orthorhombic BaCaZnBi2 (#36), biaxial ε_∥ = +1.5%, (001) plane / HSE12 / calculated smallest direct gap 0.583 eV
orthorhombic GeO2 (#33), uniaxial strain ε = +0.5% along [100] / r2SCAN (remark: without LO-TO splitting) / highest zone-center phonon frequency 950 cm⁻¹ [experiment: unstrained GeO2 (rutile-type, P42/mnm): highest zone-centre phonon = 873 cm⁻¹ (300 K, micro-Raman spectroscopy)]
tetragonal Ag2AsPN4 (#82) / r2SCAN+D3(BJ)-ATM / formation energy 0.14 eV per atom
half-Heusler TiPtGe (#216) / r2SCAN+D3(BJ)-ATM (remark: without LO-TO splitting) / highest zone-center phonon frequency 252 cm⁻¹
orthorhombic TaPt (#63), biaxial ε_∥ = +1.5%, (010) plane / HSE06 / calculated band gap 0.00 eV [experiment: unstrained TaPt (phase not stated): band gap = 0 eV (a metal, no gap)]
SrNiCuSi (R3m), on the lattice of SrNiCuGa / PBEsol / density of states within about 0.2 eV of the Fermi level 0.522 states/eV per atom / mean Fermi velocity 5.008 10⁵ m/s / Drude plasma energy (mean over directions) 4.815 eV / Drude plasma energy (in the basal plane) 5.764 eV / resistivity times mean free path, ρλ (mean over directions) 13.52 10⁻¹⁶ Ω m² / resistivity times mean free path, ρλ (in the basal plane) 9.707 10⁻¹⁶ Ω m²
tetragonal Al2GeS (#122) / HSE06 / mean electron effective mass 0.32 electron masses
rhombohedral Al4BAs3Bi2 (#160) / LDA / density of states within about 0.2 eV of the Fermi level 0.080 states/eV per atom
triclinic SbPO2F6 (#2) / r2SCAN+rVV10 / calculated smallest direct gap 5.609 eV
Ba2O5I (C2) / SevenNet-0 (machine-learned potential) (remark: without LO-TO splitting) / highest zone-center phonon frequency 649 cm⁻¹
sphalerite-type CdSe / GLLB-SC / calculated band gap 1.38 eV [experiment: band gap = 1.67 eV (zincblende)]
rhombohedral LiMgH3 (#161), strained +1.5% in shear between [11-20] and [1-100] / M08-SO / calculated band gap 7.68 eV
rhombohedral AuYTe2 (#160), using the AgYTe2 cell parameters / HSE06+D3(BJ) / lowest optical phonon at the zone centre (negative if imaginary) 13.67 cm⁻¹
orthorhombic BaCaCdSe3 (#63) / r2SCAN / density 5.016 g/cm³ / mean distance to the nearest neighbour 2.803 Å / lattice constant a 4.365 Å / lattice constant b 14.43 Å / lattice constant c 11.07 Å / mean distance from the Se site to its first shell of neighbours 2.901 Å
orthorhombic MnCrB2 (#38) / r2SCAN / density of states within about 0.2 eV of the Fermi level 0.501 states/eV per atom / mean Fermi velocity 2.492 10⁵ m/s / spin polarisation near the Fermi level 37.77 % / largest spin moment on one atom 2.549 μB
tetragonal RhAu2Zn3 (#123) / r2SCAN+rVV10 / formation energy -0.32 eV per atom
rhombohedral La2CoSn (#160) / HSE06 (remark: without LO-TO splitting) / highest zone-center phonon frequency 190 cm⁻¹
hexagonal Y3Au2CuAl3 (#189) / LDA (remark: doubtful: it includes the strain energy of another functional's geometry) / formation energy -0.74 eV per atom
tetragonal NbPt4 (#87) / HSEsol+SOC / calculated band gap 0.00 eV
ZrCuGa2 (P4/nmm) / HSE06 / bulk modulus 107 GPa
tetragonal ordered SrSe0.8Te0.2 (#87) / LDA (remark: doubtful) / mean electron effective mass 0.40 electron masses
tetragonal MgRh2NiC (#123), biaxial ε_∥ = -1.6%, (110) plane / r2SCAN / calculated band gap 0.00 eV
tetragonal ScZrSi2As2 (#99) / SG4 / volume 17.6 Å³ per atom
epsilon-Ti2N (#136), uniaxial strain ε = +0.75% along [110] / r2SCAN / lowest optical phonon at the zone centre (negative if imaginary) 78.16 cm⁻¹